Computed values

Compound  Space group  System  experiment  Functional  Remark  Result
InGa2Bi3  P3m1  neutral Bi vacancy (next to 1 Ga and 3 In), 24-atom cell, from the pure elements  -  revPBE  doubtful: it includes the strain energy of another functional's geometry  ΔE$_f$ 1.01 eV
zircon-type HfSiO$_4$  -  (110) slab, film thickness 7.0 Å  -  HSE06@PBE  -  E$_{vac}$ − E$_{CBM}$ 3.04 eV
ordered Sn$_{0.5}$Ge$_{0.5}$Se$_{0.25}$Te$_{0.75}$  Cm  -  -  DFT (PBE)  -  a 14.44 angstrom; lattice parameter b 4.314 angstrom; c 7.763 angstrom; mass per unit volume 5.921 g cm⁻³; average nearest-neighbor distance 2.873 angstrom; angle β between the conventional lattice vectors a and c 101.6 deg
GeSe  -  2D sheet  -  DFT (PBEsol)  -  a 3.944 angstrom; lattice parameter b 4.067 angstrom; thickness between the outermost atoms 2.636 angstrom
PtPd  I4$_1$/amd  (110) slab, film thickness 7.0 Å  -  DFT (PBE)  -  electron work function 4.90 eV
ordered AlAs$_{0.5}$Sb$_{0.5}$  R3m  -  -  DFT-LDA  -  elastic stiffness constant C$_{13}$ 34.90 GPa; elastic stiffness constant C$_{33}$ 126.8 GPa; elastic stiffness constant C$_{44}$ 30.53 GPa; Hill-averaged Poisson ratio 0.271; Vickers hardness H$_V$ from an empirical formula 5.236 GPa; isotropic aggregate V$_P$ 5.183 km/s
orthorhombic GeS  -  2D sheet, 1 monolayer  GeS (Pnma): electron affinity 4.11 eV (photoemission ionisation energy minus band gap)  DFT-LDA  -  E$_{vac}$ − E$_{CBM}$ 3.64 eV
ordered HfS$_{1.25}$Se$_{0.5}$Te$_{0.25}$  Cm  -  -  DFT (PBE)  -  enthalpy of formation -1.40 eV atom⁻¹